DFT results

| Formula | Space group | System | experiment | Theory | Remark | Result |
|---|---|---|---|---|---|---|
| β-In2Se3 | R-3m, No. 166 | - | smallest direct gap 1.16 eV (β, in the basal plane, 300 K, E perpendicular to c, absorption), band gap 1.31 eV (β) | HSE06 | - | calculated minimum direct band gap 1.00 eV; calculated Eg^SOC 0.57 eV |
| α-CuV2O6 | P-1 | (100) surface | - | r²SCAN+U+rVV10 | - | surface energy per unit area 1.0 J/m² |
| CaLa3Al6Th2O18 | P321, No. 150 | - | - | r²SCAN+U | - | cell volume per atom 11 A^3/atom |
| LiMoTe2Cl | R3m | - | - | r²SCAN+rVV10 | - | total magnetic moment per atom 0.0 μ_B/atom |
| Rh2Ge3Te3 | Cc, No. 9 | - | - | r²SCAN+rVV10 | - | volumetric mass density 7.59 g/cc; cohesive energy per atom 4.24 eV per atom; total density of states (TDOS) at EF 0.088 per eV per atom |
| Sr3Be2O3Te2 | R32, No. 155 | - | - | HSE06 | - | calculated minimum direct band gap 3.62 eV; calculated Eg^SOC 3.04 eV; volumetric mass density 4.27 g/cc; energy relative to competing phases 5 meV/atom |
| Ru2Ta3O10 | P42/mnm | - | - | r²SCAN | - | volumetric mass density 8.86 g/cc; energy relative to competing phases 38 meV/atom; cohesive energy per atom 6.75 eV per atom; total density of states (TDOS) at EF 0.17 per eV per atom |
| BeSc2Te4 | Pnma | - | - | HSE06 | - | calculated electronic band gap 1.2 eV |
| La2RhO4 | Cmce | - | - | r²SCAN | the magnetic order is undecided | total magnetic moment per atom 0.1 μ_B/atom |
| Nd2Ir2O7 | Fd-3m, No. 227 | - | band gap 0.04 eV (pyrochlore, 5 K, optical conductivity) | r²SCANh | 4f levels left out | calculated minimum direct band gap 0.60 eV |
| MgZr4C2N3 | Immm, No. 71 | - | - | r²SCAN | - | formation enthalpy -1.5 eV per atom |
| NaV2O4 | Pmmn, No. 59 | - | - | r²SCAN+U | - | formation enthalpy -2.4 eV per atom |
| Cs2CaZrO4 | P2/c, No. 13 | - | - | HSE06 | - | calculated electronic band gap 4.0 eV |
| Au4Hf3O8(01-12) | R-3m, No. 166 | - | - | r²SCAN | - | surface energy per unit area 0.9 J/m² |
| Sc3Ni7B2(10-12) | P6_3/mmc, No. 194 | spin-paired calculation | - | PBEsol | - | vacuum work function 4.0 eV |
| Ti2Os3Si | Immm, No. 71 | - | - | r²SCAN | - | total magnetic moment per atom 0.0 μ_B/atom |
| LiMgBN2 | I-4m2, No. 119 | - | - | r²SCAN | - | average surface energy γ_avg of the Wulff particle 0.97 J/m²; area fraction of the dominant facet family in the Wulff shape 48 %; equilibrium crystal shape (ECS) flatness 1; particle elongation (Gibbs–Wulff construction) 1.87; degree of sphericity of the equilibrium crystal habit 0.87; formation energy of a 5 nm nanoparticle -0.984 eV per atom |
| CdSc8In22TcS48 | R3 | - | - | r²SCAN | - | cell volume per atom 22 A^3/atom |
| Cu2In2Se3S(101) | C2, No. 5 | - | - | r²SCAN | - | surface energy per unit area 0.5 J/m² |
| Ta10Te5Se13 | Cm | - | - | r²SCAN+rVV10, with faces that a learned potential relaxed and DFT didn't | - | E_form of a 5 nm particle from MLFF-relaxed slabs not re-relaxed in DFT -0.625 eV per atom |
| RaSi5PN9 | Cm, No. 8 | interstitial Cl atom (Cl_i) | - | r²SCAN, against HSE06's band edges | - | depth of the donor charge transition level from the CBM 2.79 eV; acceptor level position above Ev 2.52 eV; depth of the defect's deepest level from the nearer band edge 2.52 eV |
| V6Cr3H | P1 | no spin | - | r²SCAN | - | cell volume per atom 12 A^3/atom |
| K2TiAs2 | Ibam, No. 72 | - | - | r²SCAN | - | formation enthalpy -0.8 eV per atom |
| beta-MoGe2(101) | I4/mmm, No. 139 | - | - | r²SCAN | - | vacuum work function 4.9 eV |